1. h-boron nitride (space group P6₃/mmc), 2D form, 2 layers: DFT-LDA calculated smallest direct gap 4.595 eV; vs experimental value: BN (hexagonal (layered), P63/mmc): smallest direct gap 6.42 eV (film, 300 K, photocurrent excitation spectroscopy)
2. orthorhombic Sr₂GeN₂(110) (space group Cmce), 7.3 Å film: DFT (PBEsol) ionisation energy 2.7 eV
3. CaNi2Ga2 (space group I4/mmm): DFT-LDA (remark: doubtful: it includes the strain energy of another functional's geometry) heat of formation -0.4 eV/atom
4. tetragonal MnFrSb (space group P4/nmm), neutral Sb vacancy, 24-atom cell, from the pure elements: DFT (PBEsol) E_f 3.2 eV
5. tetragonal Ni₄LaGe₂(101) (space group I4/mcm), 13.1 Å film: r2SCAN meta-GGA work function Φ 3.6 eV
6. ZnCoIr₂, thin (110)-oriented layer, about 8 Å thick: DFT-LDA electronic density of states near the Fermi level (within about 0.2 eV) 1.304 states/eV per atom, spin polarization P close to the Fermi level -22.93 %, largest local magnetic moment (spin contribution) 1.300 Bohr magnetons
7. MgCaS₂, thin (001)-oriented layer, about 8 Å thick (on the ordered crystal's own axes), with Cd for the outermost Mg: HISS EA 2.2 eV
8. MgCd4S3TeSe (space group Pm): r2SCAN meta-GGA average volume per atom 27 Å3/atom
9. monoclinic Sn₂Mg₂P₃As (space group C2), Si replacing P (site 1 of 2), 1 in 12: DFT (PBEsol) calculated widest gap in the density of states around EF 0.693 eV, calculated energy gap between occupied and unoccupied states 0.000 eV
10. Mg2La3In4 (space group C2/m): HSE06 hybrid DFT electronic density of states near the Fermi level (within about 0.4 eV) 0.489 states/eV per atom
11. Pd3Pb2Te2 (space group Pmmn): r2SCAN meta-GGA unit-cell edge length a 5.988 Å, b lattice parameter 8.668 Å, lattice parameter c 6.596 Å; vs experimental value: a = 5.938, b = 8.599, c = 6.317 Å (diffraction, on the paper's own axes)
12. monoclinic GaCu₂Ca₂ (space group C2/c): DFT (PBEsol) heat of formation -0.3 eV/atom
13. tetragonal Mo₂Nb(110) (space group I4/mmm), 13.4 Å film: HISS electronic density of states near the Fermi level (within about 0.2 eV) 0.535 states/eV per atom
14. monoclinic Ta₂TiC₂(110) (space group C2/c), 4.4 Å film: r2SCAN meta-GGA mean NN distance 2.073 Å, extent of the slab's atomic coordinates along the surface normal 3.522 Å, shortest nearest-neighbor distance 2.008 Å
15. trigonal Al₂GaAs₃(11-20) (space group P3m1), 8.0 Å film: r2SCAN meta-GGA calculated Eg 1.4 eV
16. cubic ZnCa(110) (space group Pm-3m), 10.2 Å film: r2SCAN meta-GGA mean NN distance 3.023 Å, extent of the slab's atomic coordinates along the surface normal 7.998 Å, shortest nearest-neighbor distance 3.004 Å